Computed values

compound  symmetry  measured  method  net magnetization [Bohr magnetons per atom]
KGaB2O5  C2  -  HSE06 hybrid DFT  0.00
K1 P1 Pt4  P-1  -  r2SCAN meta-GGA  0.00
MnCo2Ni  Fm-3m  -  r2SCAN meta-GGA  1.91
I1 La1 O1  P4/nmm  -  rev-vdW-DF2  0.00
Fe1 Mn2 Te3  Pmmn  -  r²SCAN+rVV10  0.00
Ag3 Cl6 Fe1  C2/m  -  r²SCAN+rVV10  0.00
Li1 Mg2 Rh1  P63/mmc  -  r2SCAN meta-GGA  0.00
Mg(OH)2  Cmc21  -  rev-vdW-DF2  0.00
K2 Mo4 O13  P-1  -  r²SCAN+rVV10  0.00
Br2 I4 Pd1 Rb2  I4/mmm  -  HSEsol  0.00
NH4H  F-43m  -  r2SCAN meta-GGA  0.00
Al2 Mg1 Te4  R-3m  -  HSEsol  0.00
Bi1 Na1 O8 Se2  C2/m  -  HSE06 hybrid DFT  0.00
Tl2SeBr4  I4/mmm  -  r²SCAN+rVV10  0.00
Cl6 Co1 Pd2  C2/m  -  r²SCAN+U  0.00
ordered MnTe0.5Se0.5  R-3m  -  r2SCAN meta-GGA  0.00
Ce1 Si1  P4/mmm  Ce1 Si1 (orthorhombic FeB-type, Pnma): saturation moment per atom 0.875 μB (single crystal)  r2SCAN meta-GGA  0.00
As2 In1 K2 Li1  Ibam  -  HSEsol  0.00
Ag1 F1 O2 Ti1  Pnma  -  r2SCAN meta-GGA  0.00
As1 Na1 Se2  Cc  -  rev-vdW-DF2  0.00
NaAuF4  I4/mcm  -  r²SCAN+rVV10  0.00
Ac2NiCoO6  P-3m1  -  r²SCAN+U  0.30
Be1 Cr1 O4  I-4  -  r²SCAN+U  0.00
Na1 O3 Rb1 Sn2  R32  -  r2SCAN meta-GGA  0.00